Simulation summary

We ran PBE on TiNiSi₂ in P4/mmm and found that its cell volume per atom is 12.9 Å3/atom.
When In₂GaPSb₂ in I4̄m2 (-2% uniaxial strain along [001]) is calculated with r2SCAN, the cell volume per atom is 29.6 Å3/atom.
We ran PBEsol on Ti3Nb3Al2C4 in P-3m1 (+3% biaxial strain in the (0001) plane) and found that its out-of-plane strain ε⊥ for the (0001) orientation is -2.262 %.
When KRbCd₂O₃ in R3̄m (at 2 GPa) is calculated with PBE, the cell parameter a is 6.662 angstrom, the lattice parameter c is 13.82 angstrom, the volumetric mass density is 3.728 g/cc, the ⟨dNN⟩ is 2.392 angstrom, the minimum first-shell distance around K is 3.331 angstrom and the longest K–neighbour distance in the first coordination sphere is 3.331 angstrom.
We ran PBE on Co6PbSb in P4/mmm and found that its volumetric mass density is 10.73 g/cc, its ⟨dNN⟩ is 2.621 angstrom, its cell parameter a is 3.751 angstrom, its lattice parameter c is 7.503 angstrom and its average Co-site bond length (12 nearest neighbors) is 2.653 angstrom.
When LaYH6O6 in P-6 (+2.4% biaxial strain in the (0001) plane, other dimensions held) is calculated with r2SCAN, the orientationally averaged effective hole mass (harmonic average) is 1.111 m_0, the E_strained − E_unstrained is 3.764 meV/atom and the mean in-plane stress (negative in compression) is 3.182 GPa.
We ran PBE on Al4As3Sb in Pmm2 (-1.6% biaxial strain in the (100) plane) and found that its cell volume per atom is 24.5 Å3/atom.
When 2H delafossite CuInO₂ (-2.4% biaxial strain in the (0001) plane) is calculated with r2SCAN+rVV10, the cell volume per atom is 13.1 Å3/atom. In experiments on unstrained CuInO2 (R-3m), the volume is 13.60 Å³/atom (diffraction).
When cubic SrSnO₃ is calculated with r2SCAN, the cell volume per atom is 13.4 Å3/atom. Experimentally, SrSnO3 (Pnma) has a volume of 13.07 Å³/atom (diffraction).
We ran PBE on TiSiO₄ in Cmmm and found that its electron effective mass m* is 0.82 m_0.
We ran MACE-MPA-0 (machine-learned potential) on Al₃P₂As in P3m1 and found that its cell volume per atom is 21.5 Å3/atom.
When PbGeSi14 in P-42m (-1% biaxial strain in the (100) plane) is calculated with PBEsol, the E_strained − E_unstrained is 1.959 meV/atom and the mean in-plane stress (negative in compression) is -1.507 GPa.
When AgTl₂CoF₆ in C2/m is calculated with r2SCAN, the net magnetization is 0.31 Bohr magnetons per atom.
We ran PBEsol on PtZnSeTe in P4/mmm (-2.4% uniaxial strain along [110]) and found that its cell volume per atom is 19.5 Å3/atom.
When CsRbAgSbCl6 in F-43m is calculated with PBEsol, the electron effective mass m* is 0.35 m_0.
We ran rSCAN on cubic VN and found that its N(EF) is 0.861 states/eV per atom and its Fermi velocity averaged over the Fermi surface is 4.402 10⁵ m/s.